Computed values

| Formula | Symmetry | System | Theory | Remark | Calculated band-gap energy [eV] | experiment |
|---|---|---|---|---|---|---|
| AlF3 | Pm-3m, no. 221 | uniaxially strained by +1.5% along [001] | GW (G0W0@LDA) | - | 12.35 | unstrained AlF3 (R-3c): band gap = 11.0 eV (approximate value) |
| MoTe2 | - | sheet, +4% biaxial strain in its plane | DFT-LDA | - | 0.92 | - |
| rock-salt ZnO | - | - | HSE06@PBE | - | 2.44 | ZnO (P63mc): band gap = 3.2 eV (300 K) |
| ordered ZnS0.5Se0.5 | P3m1, no. 156 | biaxially strained by +2.25% in the (0001) plane | PBEsol+D3 | - | 1.63 | - |
| SnPb3Se4 | Pm-3m | - | HSE | - | 0.00 | - |
| CaCd2Sb2 | P-3m1, no. 164 | - | B3LYP | doubtful: the step to a band edge, which was taken from another method's bands, may not hold here | 1.05 | - |
| NbW3 | P4/mmm, no. 123 | [100]–[001] shear strain: +4.5% | GGA-PBE | - | 0.00 | - |
| ScGaS3 | P3m1, no. 156 | - | r2SCAN+rVV10 | - | 1.66 | - |
| ordered Si0.5Ge0.25Sn0.25 | Pmm2, no. 25 | biaxially strained by +1% in the (001) plane | PBE0 | doubtful: the step to a band edge, which was taken from another method's bands, may not hold here | 1.35 | - |
| Pd5BiSn | R3m, no. 160 | - | DFT-LDA | - | 0.00 | - |
| ordered InSb0.5As0.5 | P-4m2, no. 115 | - | B3PW91 | - | 0.00 | InSb0.5As0.5 (alloy, zinc blende, F-43m): band gap = 0.11 eV (film, 5 K, magneto-infrared transmission) |
| TiRu3O8 | Immm, no. 71 | biaxially strained by -0.8% in the (001) plane | revPBE | - | 0.00 | - |